Computed values

According to mBJ, YSc₂Al₃N₆ [P2/m, no. 10] has a calculated bandgap of 1.7 eV.
Measurements on WS2 (tetralayer, P63/mmc) find an optical gap of 1.49 eV (few layers, 4 layers, 300 K, photoluminescence). At the r2SCAN level, a nanosheet of WS₂ [P6₃/mmc, no. 194] (3 monolayers) shows a calculated bandgap of 1.3 eV.
At the PBE level, the Ti₃Nb₂N₅ (001) surface [Immm, no. 71] (thickness t = 15.2 Å) shows a calculated bandgap of 0.0 eV.
As measured, NbNO (P21/c) has an optical gap of 2.1 eV (at an unstated temperature, on a film). According to PBE0@PBE, the baddeleyite-type NbNO (001) surface [P2₁/c, no. 14] (thickness t = 10.2 Å) has a calculated bandgap of 3.6 eV.
At the PBE level, the TiWN (112̄0) surface [P3m1, no. 156] (thickness t = 7.5 Å) shows a calculated bandgap of 0.0 eV.
According to PBEsol, the CdZnS₂ (112̄0) surface [P3m1, no. 156] (thickness t = 5.9 Å) has a calculated bandgap of 2.3 eV.
According to HSE06@PBE, a nanosheet of SnGeBi₄Te₈ [C2/m, no. 12] (2 monolayers) has a calculated bandgap of 1.0 eV.
At the HSEsol level, the InAlAsBi (112̄0) surface [R3m, no. 160] (thickness t = 20.1 Å) shows a calculated bandgap of 0.6 eV.
According to PBEsol, Hf₄Zr₂CN₅ [Cm, no. 8] has a calculated bandgap of 0.0 eV.
At the HSE06 level, the ScAlO₃ (100) surface [C2/m, no. 12] (thickness t = 12.5 Å) shows a calculated bandgap of 6.1 eV.
According to LDA, Ni₃In₂Sb₂ [C2/m, no. 12] has a calculated bandgap of 0.0 eV.
According to LDA, Ta₄Nb₂AsPC₄ [Cm, no. 8] has a calculated bandgap of 0.0 eV.
According to HSE06, a sheet of Bi6Te6Se2S has a calculated bandgap of 1.5 eV.
According to r2SCAN, a nanosheet of W₂MoTe₃Se₃ has a calculated bandgap of 1.3 eV.
At the PW91 level, Cd₂Zn₂SnGeO₈ [Pmm2, no. 25] shows a calculated bandgap of 0.7 eV.
In the lab, bulk HgSe (F-43m) shows a band gap of 0.0 eV (zero-gap material). At the LDA level, the cinnabar-type HgSe (101̄0) surface [P3₁21, no. 152] (thickness t = 13.5 Å) shows a calculated bandgap of 0.8 eV.
At the r2SCAN level, the InGa₂As₃ (010) surface [Cmc2₁, no. 36] (thickness t = 7.1 Å) shows a calculated bandgap of 1.4 eV.
In the lab, Si0.5Ge0.5 (alloy, amorphous) shows an optical gap of 1.43 eV (film, hydrogenated a-Si,Ge:H, about 50 at.% Ge, magnetron sputtered, Tauc plot). At the revPBE level, the SiGe (100) surface [Pmma, no. 51] (15.8 Å thick hydrogen-passivated film) shows a calculated bandgap of 0.9 eV.
In the lab, bulk MgF2 (P42/mnm) shows a band gap of 12.0 eV. At the PBE0@PBE level, the rutile MgF₂ (001) surface [P4₂/mnm, no. 136] (thickness t = 6.2 Å) shows a calculated bandgap of 9.1 eV.
According to revTPSS, In₄Br₃Cl [Cm, no. 8] has a calculated bandgap of 1.1 eV.
In the lab, CdTe (P63mc) shows a band gap of 1.47 eV (film, UV-Vis absorption). At the PBEsol level, the wurtzite CdTe (101̄0) surface [P6₃mc, no. 186] (thickness t = 7.9 Å) shows a calculated bandgap of 1.4 eV.
According to PBEsol, the Cd₂ZnS₂Se (010) surface [Imm2, no. 44] (thickness t = 6.1 Å) has a calculated bandgap of 1.6 eV.
At the PBE level, the MnFe₂Ni (110) surface [Pmmm, no. 47] (thickness t = 4.1 Å) shows a calculated bandgap of 0.0 eV.
At the PBE level, the RhAl₃ (112̄0) surface [P6̄m2, no. 187] (thickness t = 8.7 Å) shows a calculated bandgap of 0.0 eV.